Simulation summary

BePo(10-10) slab (P63mc, no. 186) / r2SCAN+rVV10 / depth of the conduction band minimum below the vacuum level in semilocal DFT: 2.73 eV / ionisation potential from a semi-local functional: 4.79 eV
rock-salt MnTe (Fm-3m), (100) surface / r2SCAN+rVV10 (remark: about 0.5 eV more on a face of like energy; a learned potential puts a cut that couldn't be used 0.05 J/m² lower) / depth of the conduction band minimum below the vacuum level in semilocal DFT: 3.78 eV / ionisation potential from a semi-local functional: 4.33 eV [measured: MnTe (P63mc): ionisation energy 5 eV (film, UPS work function plus XPS valence-band maximum)]
NiNb2O6 (Pbcn), (010) surface / r2SCAN+U+rVV10 (remark: about 0.9 eV less on a face of like energy) / depth of the conduction band minimum below the vacuum level in semilocal DFT: 4.96 eV / ionisation potential from a semi-local functional: 8.07 eV
post-titanite CaGe2O5(201) slab / r2SCAN / depth of the conduction band minimum below the vacuum level in semilocal DFT: 3.75 eV / ionisation potential from a semi-local functional: 7.54 eV
BiSbTe3 (P2/m), (001) surface / r2SCAN+rVV10 / depth of the conduction band minimum below the vacuum level in semilocal DFT: 4.43 eV / ionisation potential from a semi-local functional: 4.75 eV
Ba3SrTi4O12 (I4mm), (310) surface / r2SCAN+rVV10 (remark: a learned potential puts a cut that couldn't be used 0.13 J/m² lower) / depth of the conduction band minimum below the vacuum level in semilocal DFT: 3.59 eV / ionisation potential from a semi-local functional: 5.83 eV
ordered PbZr0.75Ti0.25O3(010) slab (Pm, no. 6) / r2SCAN+rVV10 (remark: from the mean of two faces 1.9 eV apart) / depth of the conduction band minimum below the vacuum level in semilocal DFT: 2.94 eV / ionisation potential from a semi-local functional: 6.18 eV
O5Pb2U(001) slab (P21/c, no. 14) / r2SCAN+rVV10 (remark: a learned potential puts a cut that couldn't be used 0.14 J/m² lower) / depth of the conduction band minimum below the vacuum level in semilocal DFT: 2.92 eV / ionisation potential from a semi-local functional: 4.80 eV
GaGeH3CO3(001) slab (P-1, no. 2) / r2SCAN+rVV10 / depth of the conduction band minimum below the vacuum level in semilocal DFT: 2.41 eV / ionisation potential from a semi-local functional: 6.58 eV
double perovskite O6Sr2TaY(001) slab / r2SCAN (remark: from the mean of two faces 1.4 eV apart; about 1.6 eV more on a face of like energy) / depth of the conduction band minimum below the vacuum level in semilocal DFT: 0.79 eV / ionisation potential from a semi-local functional: 5.22 eV
AuRb(110) slab (F-43m, no. 216) / r2SCAN+rVV10 (remark: about 0.5 eV less on a face of like energy) / depth of the conduction band minimum below the vacuum level in semilocal DFT: 2.12 eV / ionisation potential from a semi-local functional: 5.20 eV
Br7F9Pt4(100) slab (Pm, no. 6) / r2SCAN+rVV10 (remark: from the mean of two unlike faces) / depth of the conduction band minimum below the vacuum level in semilocal DFT: 6.66 eV / ionisation potential from a semi-local functional: 7.38 eV
Bi2In4S9 (P21/m), (101) surface / r2SCAN+rVV10 / depth of the conduction band minimum below the vacuum level in semilocal DFT: 3.29 eV / ionisation potential from a semi-local functional: 5.37 eV
AgIn5Se4Te4(001) slab (P-42m, no. 111) / r2SCAN+rVV10 / depth of the conduction band minimum below the vacuum level in semilocal DFT: 4.70 eV / ionisation potential from a semi-local functional: 5.02 eV
RbLiO (I41/acd), (001) surface / r2SCAN / depth of the conduction band minimum below the vacuum level in semilocal DFT: -1.35 eV / ionisation potential from a semi-local functional: 1.56 eV
ordered CsLiSe0.5S0.5(10-12) slab (P-6m2, no. 187) / r2SCAN (remark: about 0.3 eV less on a face of like energy) / depth of the conduction band minimum below the vacuum level in semilocal DFT: 1.06 eV / ionisation potential from a semi-local functional: 3.59 eV
Nb2O8Sr3(01-15) slab (R-3m, no. 166) / r2SCAN+rVV10 (remark: about 0.8 eV more on a face of like energy; the crystal distorts in a learned potential) / depth of the conduction band minimum below the vacuum level in semilocal DFT: 1.75 eV / ionisation potential from a semi-local functional: 6.66 eV
ordered Hg0.125Cd0.875Te(110) slab (F-43m, no. 216) / r2SCAN+rVV10 / depth of the conduction band minimum below the vacuum level in semilocal DFT: 4.47 eV / ionisation potential from a semi-local functional: 5.42 eV
Zr2VW2ReO16 (Pm), (11-1) surface / r2SCAN+rVV10 (remark: a learned potential puts a cut that couldn't be used 0.26 J/m² lower) / depth of the conduction band minimum below the vacuum level in semilocal DFT: 6.05 eV / ionisation potential from a semi-local functional: 8.50 eV
Au2BeO4(113) slab (Fddd, no. 70) / r2SCAN+rVV10 / depth of the conduction band minimum below the vacuum level in semilocal DFT: 5.60 eV / ionisation potential from a semi-local functional: 6.48 eV
Na2O2Sr(0001) slab (P-3m1, no. 164) / r2SCAN+rVV10 / depth of the conduction band minimum below the vacuum level in semilocal DFT: -0.59 eV / ionisation potential from a semi-local functional: 2.80 eV
Zn2SiO4 (R-3), (21-31) surface / r2SCAN+rVV10 (remark: about 0.6 eV more on a face of like energy) / depth of the conduction band minimum below the vacuum level in semilocal DFT: 3.87 eV / ionisation potential from a semi-local functional: 7.32 eV
ordered HgIn0.5GaAl0.5S4(110) slab (C2/m, no. 12) / r2SCAN+rVV10 / depth of the conduction band minimum below the vacuum level in semilocal DFT: 5.03 eV / ionisation potential from a semi-local functional: 6.38 eV
Ca3MoO6(11-20) slab (R-3, no. 148) / r2SCAN+rVV10 (remark: from the mean of two faces 0.7 eV apart; about 0.6 eV less on a face of like energy) / depth of the conduction band minimum below the vacuum level in semilocal DFT: 2.50 eV / ionisation potential from a semi-local functional: 5.48 eV
BN (F-43m), (110) surface / r2SCAN (remark: about 0.6 eV more on a face of like energy) / depth of the conduction band minimum below the vacuum level in semilocal DFT: 1.59 eV / ionisation potential from a semi-local functional: 6.61 eV [measured: BN (cubic, F-43m): electron affinity -0.3 eV]
Na2Th8(CN2)5N8 (I4/mmm), (1015) surface / r2SCAN (remark: the crystal distorts in a learned potential) / depth of the conduction band minimum below the vacuum level in semilocal DFT: 2.15 eV / ionisation potential from a semi-local functional: 3.78 eV
CrSiTeO8 (P-1), (001) surface / r2SCAN+rVV10 / depth of the conduction band minimum below the vacuum level in semilocal DFT: 6.44 eV / ionisation potential from a semi-local functional: 9.13 eV
BaSrSi2N4 (Cmc21), (010) surface / r2SCAN+rVV10 / depth of the conduction band minimum below the vacuum level in semilocal DFT: -1.48 eV / ionisation potential from a semi-local functional: 1.90 eV
pseudowollastonite-type SrGeO3 (C2/c), (10-1) surface / r2SCAN+rVV10 / depth of the conduction band minimum below the vacuum level in semilocal DFT: 3.25 eV / ionisation potential from a semi-local functional: 7.30 eV
CsMgSiTe3(011) slab (P21/c, no. 14) / r2SCAN+rVV10 / depth of the conduction band minimum below the vacuum level in semilocal DFT: 2.13 eV / ionisation potential from a semi-local functional: 4.42 eV
Br3CsGe(101) slab (P212121, no. 19) / r2SCAN+rVV10 / depth of the conduction band minimum below the vacuum level in semilocal DFT: 2.62 eV / ionisation potential from a semi-local functional: 5.76 eV
AlLa3S6SeZn(10-10) slab (P63, no. 173) / r2SCAN+rVV10 / depth of the conduction band minimum below the vacuum level in semilocal DFT: 3.01 eV / ionisation potential from a semi-local functional: 5.17 eV